{"compound": "NiO", "space_group": "No. 166", "experiment": "ordered moment = 1.8 μB (NaCl type, rhombohedrally distorted, for Ni)", "method": "BLYP", "highest spin moment of any atom [μ_B]": 1.336}
{"compound": "Gd4O4SSe", "space_group": "No. 12", "method": "RS-DDH", "highest spin moment of any atom [μ_B]": 6.929}
{"compound": "CuO3Si", "space_group": "No. 51", "method": "rMS-RPBEl", "remark": "not the ground state", "highest spin moment of any atom [μ_B]": 0.695}
{"compound": "MnTe", "space_group": "No. 36", "experiment": "MnTe (NiAs type, P63/mmc): ordered moment = 5 μB (for Mn)", "method": "PBEsol+U", "highest spin moment of any atom [μ_B]": 4.534}
{"compound": "CsF6Fe", "space_group": "No. 166", "system": "lattice fixed to that of FrFeF6", "method": "r2SCAN+rVV10", "highest spin moment of any atom [μ_B]": 2.411}
{"compound": "AlCrNiTi", "space_group": "No. 216", "system": "uniaxial strain ∥ [001]: +2.4%, transverse dimensions constant", "method": "r2SCAN", "highest spin moment of any atom [μ_B]": 3.620, "strain energy E_s [meV per atom]": 4.482, "uniaxial tensile stress (negative in compression) [GPa]": 4.141}
{"compound": "AlCoMn2", "space_group": "No. 216", "system": "under +1.5% shear between [110] and [001]", "method": "r2SCAN+rVV10", "remark": "doubtful: the run may have ended in a false, metastable or unconverged electronic or spin state", "highest spin moment of any atom [μ_B]": 3.655}
{"compound": "CrRbS2", "space_group": "No. 160", "system": "+2% biaxial strain in (10-10), no Poisson relaxation", "method": "rVV10+U", "highest spin moment of any atom [μ_B]": 3.214}
{"compound": "Ba2ScRuO6", "space_group": "R-3m", "system": "on the lattice of Ba2LaRuO6", "experiment": "unstrained Ba2ScRuO6 (Fm-3m): ordered moment = 2.04 μB (for Ru, 3 K, neutron powder diffraction)", "method": "vdW-DF-cx+U", "highest spin moment of any atom [μ_B]": 1.866}
{"compound": "Ca2F2FeO2", "space_group": "No. 139", "method": "LDA+U", "highest spin moment of any atom [μ_B]": 3.583}
{"compound": "BaNiO4Sr2", "space_group": "No. 15", "system": "external pressure of 5 GPa", "method": "r2SCAN+rVV10", "highest spin moment of any atom [μ_B]": 1.362}
{"compound": "IrLa6O12", "space_group": "No. 148", "system": "under uniaxial strain of +2.4% in the [0001] direction", "method": "vdW-DF-cx", "highest spin moment of any atom [μ_B]": 1.481}
{"compound": "Cl6Cs2FeNa double perovskite", "space_group": "No. 225", "system": "under +0.75% shear between [001] and [110]", "experiment": "unstrained Cl6Cs2FeNa (Fm-3m): ordered moment = 3.4 μB (for Fe, 1.5 K, neutron powder diffraction)", "method": "LDA", "highest spin moment of any atom [μ_B]": 3.881}
{"compound": "In2NiS4", "space_group": "No. 12", "method": "PBEsol+U+SOC", "highest spin moment of any atom [μ_B]": 1.544, "maximum magnitude of the site-projected orbital moment [μ_B]": 0.169}
{"compound": "CuF6Sn", "space_group": "No. 2", "system": "under uniaxial strain of -3% in the [010] direction", "method": "PBEsol", "highest spin moment of any atom [μ_B]": 0.752, "strain energy E_s [meV per atom]": 0.923, "uniaxial tensile stress (negative in compression) [GPa]": -0.737}
{"compound": "Br6MoNa2", "space_group": "No. 148", "system": "uniaxial strain ∥ [11-20]: -4.5%, transverse dimensions constant", "method": "HISS", "highest spin moment of any atom [μ_B]": 1.686}
{"compound": "F6MnZn", "space_group": "No. 148", "system": "lattice fixed to that of ZnIrF6", "method": "WC", "highest spin moment of any atom [μ_B]": 2.662}
{"compound": "Cu3O4Sr", "space_group": "No. 65", "system": "under uniaxial strain of -1% in the [010] direction", "method": "HSE06", "remark": "doubtful", "highest spin moment of any atom [μ_B]": 0.649}
{"compound": "SmYO2Br2", "space_group": "Imma", "system": "+1% biaxial strain in the (001) plane", "method": "rVV10", "highest spin moment of any atom [μ_B]": 4.956}
{"compound": "Fe2NaSe4Tl", "space_group": "No. 5", "method": "PBE0", "highest spin moment of any atom [μ_B]": 3.459}
{"compound": "ScSbNi2O6", "space_group": "R3", "experiment": "ordered moment = 1.72 μB (for Ni, 4 K, neutron powder diffraction)", "method": "HSE06", "remark": "not the ground state", "highest spin moment of any atom [μ_B]": 1.743}
{"compound": "Cl2HgMn", "space_group": "No. 12", "system": "biaxially strained by +1.6% in the (010) plane", "method": "LDA", "highest spin moment of any atom [μ_B]": 4.227}
{"compound": "CGd2N2O2", "space_group": "No. 164", "method": "DD-RSH-CAM", "highest spin moment of any atom [μ_B]": 6.981}
{"compound": "Cd2Mn3SSe4", "space_group": "No. 160", "method": "PBEsol", "remark": "not the ground state", "highest spin moment of any atom [μ_B]": 4.368}
{"compound": "F6NiPt", "space_group": "No. 148", "system": "+1.5% biaxial strain in (10-10), no Poisson relaxation", "method": "PBEsol+U", "highest spin moment of any atom [μ_B]": 1.798}
{"compound": "Cl2F4FrRu", "space_group": "No. 2", "method": "HSE06", "remark": "not the ground state", "highest spin moment of any atom [μ_B]": 1.850}
{"compound": "ordered Cd1.5Hg0.5MnTe3", "space_group": "No. 156", "system": "lattice fixed to that of Cd3HgZn2Te6", "method": "HSE06", "highest spin moment of any atom [μ_B]": 4.651}
{"compound": "NiS2", "space_group": "No. 205", "system": "lattice fixed to that of AgS2", "experiment": "unstrained NiS2 (phase not stated): ordered moment = 1.17 μB (for Ni, antiferromagnetic phase)", "method": "r2SCAN+SOC", "highest spin moment of any atom [μ_B]": 1.506, "maximum magnitude of the site-projected orbital moment [μ_B]": 0.087}
{"compound": "CoMnSe4Zn2", "space_group": "No. 111", "system": "under uniaxial strain of +1.5% in the [001] direction", "method": "TM", "highest spin moment of any atom [μ_B]": 4.141}
{"compound": "H6MnNa3", "space_group": "No. 148", "system": "biaxially strained by -1.2% in the (11-20) plane", "method": "r2SCAN", "highest spin moment of any atom [μ_B]": 1.671, "strain energy E_s [meV per atom]": 0.393, "average in-plane stress (tensile positive) [GPa]": -0.850}
{"compound": "NiPSe3", "space_group": "C2/m", "method": "r2SCAN+rVV10", "remark": "not the ground state", "highest spin moment of any atom [μ_B]": 1.363}
{"compound": "Sr2MnSnO6", "space_group": "I4/m", "method": "revM06", "highest spin moment of any atom [μ_B]": 3.053}